DFT results

| Compound | Symmetry | Case | Method | Remark | Result | experimental value |
|---|---|---|---|---|---|---|
| NaLaSn2O6 | Fm-3m, No. 225 | at 5 GPa | r2SCAN | - | cell length a 7.992 Å; ρ 6.444 g/cm³; mean distance to the closest neighbouring atom 2.164 Å; shortest center-to-vertex distance in the Na coordination polyhedron 2.826 Å; longest Na–X distance (X = first-shell neighbor) 2.826 Å; relative volume variation -2.630 % | - |
| AuCuPb4Sn4 | C2, No. 5 | - | PBE | - | cell length a 6.815 Å; b-axis lattice constant 11.90 Å; unit-cell parameter c 6.723 Å; ρ 9.525 g/cm³; mean distance to the closest neighbouring atom 2.854 Å; cell angle beta (conventional cell) 90.15 degrees | - |
| Nb5O12 | C2, No. 5 | +1.6% biaxial strain in the (100) plane | PBE | - | cell length a 11.39 Å; b-axis lattice constant 8.090 Å; unit-cell parameter c 6.725 Å; ρ 3.716 g/cm³; mean distance to the closest neighbouring atom 1.860 Å; shortest center-to-vertex distance in the Nb coordination polyhedron 1.816 Å | - |
| auricupride (AuCu3) | - | at 16 GPa | PBEsol | - | cell length a 3.621 Å; ρ 13.55 g/cm³; mean distance to the closest neighbouring atom 2.561 Å; shortest center-to-vertex distance in the Cu coordination polyhedron 2.561 Å; longest Cu–X distance (X = first-shell neighbor) 2.561 Å; relative volume variation -7.395 % | AuCu3 (L1_2, Pm-3m) at ambient pressure: a = 3.75 Å |
| ordered MoS1.5Se0.5 | - | freestanding sheet | r2SCAN | - | cell length a 3.217 Å; b-axis lattice constant 5.567 Å; mean distance to the closest neighbouring atom 2.424 Å; vertical height h between the lowest and highest atoms 3.259 Å | - |
| ordered Sn0.5Ge0.5O | P4/nmm, No. 129 | - | rev-vdW-DF2 | - | cell length a 3.730 Å; unit-cell parameter c 9.223 Å; ρ 5.781 g/cm³; mean distance to the closest neighbouring atom 2.165 Å; shortest center-to-vertex distance in the Sn coordination polyhedron 2.218 Å; longest Sn–X distance (X = first-shell neighbor) 2.218 Å | - |
| ZnSnSb2 | I-42d | -1.2% biaxial strain in the (001) plane | PBEsol | - | cell length a 6.202 Å; unit-cell parameter c 12.77 Å; ρ 5.782 g/cm³; mean distance to the closest neighbouring atom 2.665 Å; shortest center-to-vertex distance in the Sb coordination polyhedron 2.613 Å; longest Sb–X distance (X = first-shell neighbor) 2.819 Å | unstrained ZnSnSb2 (I-42d): a = 6.284, c = 12.556 Å (295 K, powder XRD); unstrained ZnSnSb2 (chalcopyrite, I-42d): density 5.752 g/cm³ (X-ray) |
| Tl2Co2O3 | P43212, No. 96 | - | PBE+U | - | cell length a 6.424 Å; unit-cell parameter c 10.83 Å | - |
| NbMoCSi | P3m1 | P3m1 order with 14% unlike pairs | r2SCAN | - | cell length a 2.999 Å; unit-cell parameter c 6.780 Å; ρ 7.198 g/cm³; mean distance to the closest neighbouring atom 2.305 Å | - |
| rock-salt scandium monosulfide | Fm-3m, No. 225 | +1.5% biaxial strain in the (111) plane | PBE | - | cell length a 5.247 Å; ρ 3.544 g/cm³; mean distance to the closest neighbouring atom 2.623 Å; shortest center-to-vertex distance in the Sc coordination polyhedron 2.623 Å; longest Sc–X distance (X = first-shell neighbor) 2.623 Å; strain perpendicular to the (111) plane -1.590 % | unstrained ScS (Fm-3m): density 3.66 g/cm³ (x-ray); unstrained ScS (NaCl type, Fm-3m): a = 5.19 Å (298 K) |
| Li4TiNi3O8 | C2/m, No. 12 | - | PBE+U | - | cell length a 10.18 Å; b-axis lattice constant 5.827 Å; unit-cell parameter c 5.867 Å; cell angle beta (conventional cell) 124.7 degrees | - |
| CdZn2S3 | P3m1, No. 156 | -3.6% uniaxial strain along [1-100] | r2SCAN | - | cell length a 3.819 Å; unit-cell parameter c 19.54 Å; ρ 4.451 g/cm³; mean distance to the closest neighbouring atom 2.352 Å; shortest center-to-vertex distance in the S coordination polyhedron 2.316 Å; longest S–X distance (X = first-shell neighbor) 2.526 Å | - |
| Y4BiAsO4 | C2/m, No. 12 | -4.5% uniaxial strain along [010] | PBEsol | - | cell length a 13.60 Å; b-axis lattice constant 3.638 Å; unit-cell parameter c 7.739 Å; ρ 6.351 g/cm³; mean distance to the closest neighbouring atom 2.417 Å; shortest center-to-vertex distance in the As coordination polyhedron 3.351 Å | - |
| alpha-Zr | P63/mmc | - | LDA | - | cell length a 3.139 Å; unit-cell parameter c 5.075 Å; ρ 6.994 g/cm³; mean distance to the closest neighbouring atom 3.118 Å | a = 3.231, c = 5.148 Å (α, hcp, 298 K), density 6.5 g/cm³ (α, hcp, 298 K) |
| Ge2Sb2S5 | Cm, No. 8 | +0.8% uniaxial strain along [001] | r2SCAN | doubtful: the cells may differ in a second way, such as a distortion that only some of them made, so their differences needn't come from the stated change | cell length a 12.47 Å; ρ 4.213 g/cm³; mean distance to the closest neighbouring atom 2.469 Å; shortest center-to-vertex distance in the Ge coordination polyhedron 2.364 Å; longest Ge–X distance (X = first-shell neighbor) 3.292 Å; mean transverse strain ε_trans -0.333 % | - |
| MgZn2O3 | Imm2, No. 44 | - | PBEsol | - | cell length a 3.239 Å; b-axis lattice constant 9.676 Å; unit-cell parameter c 4.536 Å; ρ 4.745 g/cm³; mean distance to the closest neighbouring atom 1.969 Å; shortest center-to-vertex distance in the O coordination polyhedron 1.962 Å | - |
| zinc metastannate | R3m, No. 160 | +1.2% biaxial strain in the (0001) plane | rev-vdW-DF2 | - | cell length a 3.456 Å; unit-cell parameter c 17.67 Å; ρ 6.324 g/cm³; mean distance to the closest neighbouring atom 2.058 Å; shortest center-to-vertex distance in the O coordination polyhedron 2.045 Å; longest O–X distance (X = first-shell neighbor) 2.276 Å | - |
| NaCuBr2 | R-3m, No. 166 | - | r2SCAN | - | cell length a 3.979 Å; unit-cell parameter c 19.51 Å; ρ 4.588 g/cm³; mean distance to the closest neighbouring atom 2.766 Å | - |
| beta-titanium | - | - | PBEsol | - | cell length a 3.204 Å; ρ 4.833 g/cm³; mean distance to the closest neighbouring atom 2.775 Å | a = 3.31 Å (bcc, high-temperature allotrope), density 4.32 g/cm³ (β, bcc, high-temperature phase, actual measurement temperature unclear) |
| Ni8Ge3Si5 | Cm | -1.6% uniaxial strain along [010] | PBEsol | - | cell length a 11.30 Å; b-axis lattice constant 6.616 Å; unit-cell parameter c 5.256 Å; ρ 6.998 g/cm³; mean distance to the closest neighbouring atom 2.286 Å; shortest center-to-vertex distance in the Si coordination polyhedron 2.263 Å | - |
| ordered Cd0.2Zn0.8S | R3m, No. 160 | +2.25% uniaxial strain along [0001] | PBEsol | - | cell length a 3.819 Å; unit-cell parameter c 48.66 Å; ρ 4.330 g/cm³; mean distance to the closest neighbouring atom 2.354 Å; shortest center-to-vertex distance in the Cd coordination polyhedron 2.480 Å; longest Cd–X distance (X = first-shell neighbor) 2.533 Å | - |
| Mg2CdHg3O6 | R3, No. 146 | - | PBEsol | - | cell length a 5.981 Å; unit-cell parameter c 17.53 Å; ρ 7.876 g/cm³; mean distance to the closest neighbouring atom 2.064 Å; shortest center-to-vertex distance in the Cd coordination polyhedron 2.144 Å; longest Cd–X distance (X = first-shell neighbor) 2.230 Å | - |
| Sr2RuO2S2 | Imm2 | +2% biaxial strain in the (001) plane | r2SCAN | - | cell length a 3.926 Å; b-axis lattice constant 4.682 Å; unit-cell parameter c 14.32 Å; ρ 4.700 g/cm³; mean distance to the closest neighbouring atom 2.317 Å; shortest center-to-vertex distance in the S coordination polyhedron 2.403 Å | - |
| Ho2Co12P7 | P-6 | - | PBE | - | cell length a 8.994 Å; unit-cell parameter c 3.576 Å | - |
| CaTlNiO4 | P212121, No. 19 | - | PBE+U | - | cell length a 5.724 Å; b-axis lattice constant 6.653 Å; unit-cell parameter c 10.64 Å | - |
| SnGePb6 | P-42m | +0.75% biaxial strain in the (001) plane | r2SCAN | - | cell length a 6.777 Å; unit-cell parameter c 6.750 Å; ρ 7.684 g/cm³; mean distance to the closest neighbouring atom 2.868 Å; shortest center-to-vertex distance in the Pb coordination polyhedron 2.803 Å; longest Pb–X distance (X = first-shell neighbor) 2.991 Å | - |
| β-silicon nitride | - | -1.6% uniaxial strain along [0001] | PBE | - | cell length a 7.683 Å; unit-cell parameter c 2.879 Å; ρ 3.167 g/cm³; mean distance to the closest neighbouring atom 1.737 Å; shortest center-to-vertex distance in the N coordination polyhedron 1.736 Å; longest N–X distance (X = first-shell neighbor) 1.746 Å | unstrained Si3N4 (β, P63/m): a = 7.595 Å, density 3200 kg/m³ |
| Sn3Ge4Te7 | C2/m | +1.5% biaxial strain in the (010) plane | r2SCAN | - | cell length a 19.21 Å; b-axis lattice constant 4.305 Å; unit-cell parameter c 10.83 Å; ρ 6.160 g/cm³; mean distance to the closest neighbouring atom 3.012 Å; shortest center-to-vertex distance in the Ge coordination polyhedron 2.935 Å | - |
| Cu2MnSn | Cmcm, No. 63 | -2.25% biaxial strain in the (100) plane | r2SCAN | - | cell length a 5.826 Å; b-axis lattice constant 9.459 Å; unit-cell parameter c 4.263 Å; ρ 8.503 g/cm³; mean distance to the closest neighbouring atom 2.638 Å; shortest center-to-vertex distance in the Cu coordination polyhedron 2.607 Å | - |
| Ag2HgSn | F-43m, No. 216 | - | PBEsol | - | cell length a 6.866 Å; ρ 10.98 g/cm³; mean distance to the closest neighbouring atom 2.973 Å | - |
| NaMgAs | P4/nmm | - | PBEsol | - | cell length a 4.376 Å; unit-cell parameter c 7.119 Å; ρ 2.978 g/cm³; mean distance to the closest neighbouring atom 2.775 Å; shortest center-to-vertex distance in the Na coordination polyhedron 2.960 Å; longest Na–X distance (X = first-shell neighbor) 3.634 Å | a = 4.417, c = 7.13 Å (diffraction) |
| Sr4As2O | I4/mmm | +3% uniaxial strain along [110] | PBEsol | - | cell length a 4.870 Å; unit-cell parameter c 16.12 Å; ρ 4.490 g/cm³; mean distance to the closest neighbouring atom 2.722 Å; shortest center-to-vertex distance in the Sr coordination polyhedron 2.435 Å; longest Sr–X distance (X = first-shell neighbor) 3.088 Å | unstrained Sr4As2O (I4/mmm): a = 4.831 Å |